Simulation summary

Q: What does rigid-ion Morse (force field) give for the barium strontium titanium oxide Ba2SrTi3O9 (Amm2) (remark: doubtful)?
A: The volume per atom is 12.6 Å^3/atom.

Q: What does WC give for cubic LaTiO3 (at 3 GPa)?
A: The D(E) averaged from about 0.2 eV below to about 0.2 eV above E_F is 0.389 states/eV per atom.

Task: estimate the DFT-PBEsol result for the yttrium thallium bromide YTlBr4 (Cmmm) (+2.25% uniaxial strain along [001]).
Answer: calculated minimum direct band gap 2.848 eV

Q: What does DFT-PBE give for Hg (I4/mmm) (remark: doubtful)?
A: The density is 11.62 g/cc, the average nearest-neighbor distance is 3.340 angstrom and the length of lattice vector a is 3.897 angstrom.
In the lab, Hg (rhombohedral A10, R-3m) shows a density of 14.193 g/cm³ (234 K).

Task: estimate the DFT-HSE06 result for the hafnium zirconium titanium oxide HfZr2TiO8 (C222) (+1.5% shear strain between [010] and [100]).
Answer: calculated VBM–CBM gap 4.63 eV

Task: estimate the WC result for the hafnium zirconium titanium nitride HfZrTiN3 (P3m1) (+1.5% biaxial strain in the (0001) plane).
Answer: calculated VBM–CBM gap 0.00 eV

Q: What does rev-vdW-DF2 give for SnMgS2 (P4mm) (at 2 GPa)?
A: The ΔV/V_0 is -7.563 %.

Task: estimate the PET-OMAD-S (machine-learned potential) result for the tantalum carbide TaC (P63mc) (started as P63mc (form 1)).
Answer: total-energy difference E − E_P3m1 -2.92 meV per atom

Q: What does SevenNet-0 (machine-learned potential) give for InGaPSb (Pmm2) (-1.2% biaxial strain in the (100) plane)?
A: The volume per atom is 27.7 Å^3/atom.

Q: What does DFT-PBEsol give for the magnesium hafnium tin oxide Mg2HfSnO6 (P4/mmm)?
A: The ΔE_f is -2.10 eV/atom.

Q: What does DFT-r2SCAN give for the tin strontium titanium oxide SnSrTi2O6 (Amm2) (remark: doubtful)?
A: The harmonic mean of the directional hole effective masses is 1.573 m₀.

Task: estimate the r2SCAN+D3(BJ) result for the hafnium zirconium tin sulfide HfZrSn2S8 (Pm).
Answer: calculated minimum direct band gap 1.460 eV

Task: estimate the GW (G0W0@PBE) result for the scandium aluminum nitride ScAlN2 (P3m1) (on the lattice of GaAlN2).
Answer: calculated minimum direct band gap 4.350 eV

Task: estimate the DFT-PBEsol result for the magnesium platinum silicide Mg2PtSi (P63/mmc).
Answer: density 6.741 g/cc, average nearest-neighbor distance 2.640 angstrom, length of lattice vector a 4.272 angstrom, c 8.473 angstrom and ⟨d_NN⟩ (Si site, 3-fold coordination) 2.466 angstrom
In experiments on Mg2PtSi (P63/mmc), a = 4.254, c = 8.542 Å (ordered Na3As type).

Task: estimate the MACE-MPA-0 (machine-learned potential) result for cubic GeTe (Fm-3m) (-1.5% biaxial strain in the (001) plane).
Answer: volume per atom 26.3 Å^3/atom
Measurements on unstrained GeTe (Fm-3m) find a volume of 26.81 Å³/atom (diffraction).

Task: estimate the MS2 result for GaAl2P3 (Cmc21) (Cmc21 order with 44% unlike pairs) (remark: doubtful: it includes the strain energy of another functional's geometry).
Answer: total-energy difference E − E(ordered Cm) 0.036 meV per atom